Q: What does r²SCAN+U give for RbAgFe2O4 in P6322?
A: The highest magnetic moment on any atom is 3.59 μ_B, the saturation magnetization is 0.00 T and the magnetic energy difference ΔE = E<sub>other</sub> − E<sub>FM</sub> (lowest-energy other order) is -376 meV per magnetic atom.

Q: What does HSE06 give for HgPbF<sub>3</sub> in No. 164?
A: The volume per atom is 19.4 A^3/atom.

Q: What does r²SCAN give for InRbH<sub>2</sub> in No. 63?
A: The magnetic moment per atom is 0.00 μB/atom.

Task: estimate the r²SCAN+D4 result for Ge<sub>2</sub>O<sub>3</sub>Cl<sub>2</sub> in No. 37.
Answer: ΔE<sub>f</sub> -1.52 eV atom⁻¹

Task: estimate the r²SCAN+rVV10 result for CoCl<sub>2</sub> in No. 141.
Answer: ΔE<sub>f</sub> -1.06 eV atom⁻¹
Experiment gives CoCl2 (R-3m) a formation enthalpy of -313 kJ/mol (298 K, assessed thermochemical data).

Q: What does r²SCAN+rVV10 give for CrScO<sub>3</sub> in No. 148?
A: The ΔE<sub>f</sub> is -3.15 eV atom⁻¹.

Q: What does r²SCAN give for FeCo<sub>3</sub>S<sub>8</sub> in No. 148?
A: The highest magnetic moment on any atom is 1.06 μ_B, the saturation magnetization is 0.21 T, the spin polarization ratio at the Fermi energy (absolute value) is 100 % and the magnetic energy difference ΔE = E<sub>other</sub> − E<sub>FM</sub> (lowest-energy other order) is 49 meV per magnetic atom.

Task: estimate the r²SCAN result for CsRb<sub>2</sub>BF<sub>6</sub> in No. 8.
Answer: mass density 3.55 g/cm^3 and cohesive energy E<sub>c</sub> 4.41 eV atom⁻¹